Simulation summary

When Ca2ScRhO6 in P21/c is calculated with r2SCAN, the elastic shear modulus is 80 GPa and the elastic modulus is 206 GPa. We ran r2SCAN on HfZr3O6 in Cmm2 and found that its elastic shear modulus is 129 GPa and its elastic modulus is 331 GPa. When Mg₂SeS in P-6m2, #187 is calculated with r2SCAN+rVV10, the elastic shear modulus is 43 GPa and the elastic modulus is 109 GPa. We ran r2SCAN+rVV10 on AgTa₂S₄ in P6₃/mmc, #194 and found that its elastic shear modulus is 29 GPa and its elastic modulus is 77 GPa. We ran r2SCAN on SrYMgTaO₆ in P-1, #2 and found that its elastic shear modulus is 85 GPa and its elastic modulus is 216 GPa. We ran r2SCAN on La₄CoNi₁₆Ru₃ in P-6, #174 and found that its elastic shear modulus is 52 GPa and its elastic modulus is 138 GPa. When Cu₂SiTe₂Se in Cmc2₁, #36 is calculated with r2SCAN+rVV10, the elastic shear modulus is 29 GPa and the elastic modulus is 75 GPa. We ran r2SCAN on SrB3C3 in Pm-3n and found that its elastic shear modulus is 169 GPa and its elastic modulus is 407 GPa. We ran r2SCAN+rVV10 on GdAgHg₂₂Cd₈S₃₂ in P-42m, #111 and found that its elastic shear modulus is 13 GPa and its elastic modulus is 36 GPa. We ran r2SCAN on BaZrO₃ in I4/mcm, #140 and found that its elastic shear modulus is 97 GPa and its elastic modulus is 243 GPa. As measured, BaZrO3 (Pm-3m) has a shear modulus of 103 GPa and a Young's modulus of 243 GPa. When Ag3Zn4F12 in Im-3 is calculated with r2SCAN, the elastic shear modulus is 30 GPa and the elastic modulus is 81 GPa. When Co3AuGa2 in Pmma is calculated with r2SCAN, the elastic shear modulus is 51 GPa and the elastic modulus is 139 GPa. We ran r2SCAN on Nd2Te3O12 in C2/c and found that its elastic shear modulus is 44 GPa and its elastic modulus is 114 GPa. When NiIrPt in P-3m1, #164 is calculated with LDA, the elastic shear modulus is 133 GPa and the elastic modulus is 350 GPa. We ran r2SCAN on Sc4Mo12N21 in P-62m and found that its elastic shear modulus is 184 GPa and its elastic modulus is 456 GPa. We ran r2SCAN on GaNb₇O₁₂ in P-1, #2 and found that its elastic shear modulus is 70 GPa and its elastic modulus is 183 GPa.